Calculated properties

Compound	Space group	Case	Theory	Remark	Result	observed
Al3Ag2PdY3	P-62m, no. 189	-	r²SCAN	-	mass density 5.92 g/cm^3; cohesive energy per atom 4.27 eV atom⁻¹; D(EF) 0.653 per eV per atom	-
Na5Ir3O12	R-3	-	r²SCAN	-	E_form -1.1 eV atom⁻¹	-
RbNbTeO6	Imma	-	r²SCAN+rVV10	-	cell volume per atom 15 Å3/atom	-
SrKP	P4/nmm, no. 129	-	PBE	-	cell volume per atom 36 Å3/atom	-
CaGeSe2	R-3m	-	r²SCAN	-	magnetization M 0.0 Bohr magnetons per atom	-
UPtGe	I41md	-	r²SCAN	the crystal is unstable	exothermicity of the reaction with ice 2.34 eV per molecule	-
AlPO4	P-1, no. 2	-	r²SCAN+rVV10	-	E_form -2.9 eV atom⁻¹	AlPO4 (P3221): formation enthalpy -1734 kJ/mol (298.15 K, HF solution calorimetry of Juza et al.)
Ga2Mn3Y3Si	P-62m, no. 189	-	r²SCAN	-	E_form -0.5 eV atom⁻¹	-
IrRh2Ni	I-4m2, no. 119	-	PBEsol	-	cell volume per atom 13 Å3/atom	-
NiRu3Os2Ir2	Cmmm	-	PBE	-	E_form 0.1 eV atom⁻¹	-
RbTi(CO3)2	P63/mmc	-	r²SCAN+rVV10	-	theoretical band-gap energy 0.7 eV	-
Na3Li7S5	Cm	-	r²SCAN+rVV10	-	E_form -1.4 eV atom⁻¹	-
AcFrSeBr2	Pnma, no. 62	-	r²SCAN+rVV10	-	magnetization M 0.0 Bohr magnetons per atom	-
BiInO3	Pna21	-	r²SCAN+rVV10	-	cell volume per atom 14 Å3/atom	volume 13.99 Å³/atom (diffraction)
PdSr6Ba	I4/m, no. 87	-	r²SCAN	-	mass density 3.26 g/cm^3; cohesive energy per atom 2.25 eV atom⁻¹; D(EF) 0.88 per eV per atom	-
Cd2Na14O9	P-3, no. 147	-	r²SCAN	-	cell volume per atom 15 Å3/atom	-
PaSiN3	R-3c, no. 167	-	HSE06	-	theoretical band-gap energy 2.3 eV	-
Co4Ca3Ge4	I-43m, no. 217	-	r²SCAN	-	mass density 5.68 g/cm^3; cohesive energy per atom 4.12 eV atom⁻¹	-
NiNa3F6	P-1, no. 2	-	r²SCAN+U	-	theoretical band-gap energy 1.3 eV	-
Mn2LiGe	Fm-3m, no. 225	-	r²SCAN	-	mass density 5.63 g/cm^3; cohesive energy per atom 3.15 eV atom⁻¹; D(EF) 0.316 per eV per atom	-
Hf4YC5	I4/m, no. 87	-	r²SCAN	-	mass density 10.92 g/cm^3; energy relative to competing phases 102 meV atom⁻¹; cohesive energy per atom 7.62 eV atom⁻¹; D(EF) 0.26 per eV per atom	-
Cd3Na2RbAs3	P6_3/mcm, no. 193	-	r²SCAN	-	theoretical band-gap energy 0.1 eV	-
Ag2AcBS4	I-42m, no. 121	-	PBE	-	magnetization M 0.0 Bohr magnetons per atom	-
Y2MgPtO6	P21/c	no spin	r²SCAN+rVV10	-	mass density 7.19 g/cm^3; cohesive energy per atom 6.21 eV atom⁻¹	-